First-principles data

[PET-MAD-S 1.6 (machine-learned potential)] trigonal dilanthanum triselenide [No. 164]: volume per atom = 30.6 Å^3/atom
[DFT-r2SCAN] orthorhombic Na2Li4PSb [No. 25]: volume per atom = 20.6 Å^3/atom
[SevenNet-0 (machine-learned potential)] orthorhombic LuAgOS [No. 67]: volume per atom = 17.2 Å^3/atom
[SG4] tetragonal BaPdInZn2 [No. 107]: volume per atom = 22.9 Å^3/atom
[WC] BaSrAu4 [P6/mmm]: volume per atom = 25.6 Å^3/atom
[DFT (LDA)] Ba2SbCl [R-3m]: volume per atom = 36.2 Å^3/atom
[DFT-r2SCAN] monoclinic La4S2TeSeH4 [No. 12], biaxially strained by -1.5% in the (010) plane: volume per atom = 19.3 Å^3/atom
[MACE-MPA-0 (machine-learned potential)] monoclinic BaAs2P [No. 12]: volume per atom = 27.3 Å^3/atom
[rVV10] Hf2Pt2Se7Te [Pm]: volume per atom = 24.5 Å^3/atom
[SevenNet-l3i5+D3(BJ) (machine-learned potential)] rhombohedral silicon monophosphide [No. 166], at 4.5 GPa: volume per atom = 18.7 Å^3/atom [measured: SiP (Cmc21) at ambient pressure: volume 20.64 Å³/atom (293 K, diffraction)]
[DFT-r2SCAN] orthorhombic GdIr3Pt2 [No. 65]: volume per atom = 17.5 Å^3/atom
[DFT-r2SCAN] tetragonal PtNi4 [No. 87]: volume per atom = 11.6 Å^3/atom
[PBE0+SOC] rhombohedral Cd5SSe3Te [No. 160], +2.4% axial strain in the [11-20] direction: volume per atom = 29.6 Å^3/atom
[r2SCAN+SOC] monoclinic ordered Ba0.5Ca0.5F [No. 12]: volume per atom = 26.3 Å^3/atom
[GFN1-xTB (tight binding)] rhombohedral Ga7P3As3Sb [No. 160]: volume per atom = 24.0 Å^3/atom
[DFT-r2SCAN] tetragonal dinickel silicide [No. 129]: volume per atom = 11.2 Å^3/atom [measured: Ni2Si (P63/mmc): volume 10.22 Å³/atom (diffraction)]
[r2SCAN+D3(BJ)-ATM+SOC] hexagonal Hf2ZrRuN4 [No. 187]: volume per atom = 11.3 Å^3/atom
[DFT-HSE06] CuAgIn2S4 [I-4]: volume per atom = 23.1 Å^3/atom
[DFT-PBEsol] triclinic ordered ScTe0.5Se1.5 [No. 1]: volume per atom = 24.7 Å^3/atom
[DFT-r2SCAN] tetragonal diruthenium trisilicide [No. 139]: volume per atom = 12.9 Å^3/atom [measured: Ru2Si3 (P-4c2): volume 13.47 Å³/atom (diffraction)]
[DFT (LDA)] tetragonal LaRhAl4Si2 [No. 123]: volume per atom = 17.5 Å^3/atom
[optB88-vdW] monoclinic Al3BNP3 [No. 8], at 2 GPa: volume per atom = 15.6 Å^3/atom
[DFT-r2SCAN] HfTaPd10 [C2/m]: volume per atom = 15.4 Å^3/atom
[OFR2] rhombohedral ScIn2AlN4 [No. 166], biaxially strained by +3.6% in the (0001) plane: volume per atom = 11.9 Å^3/atom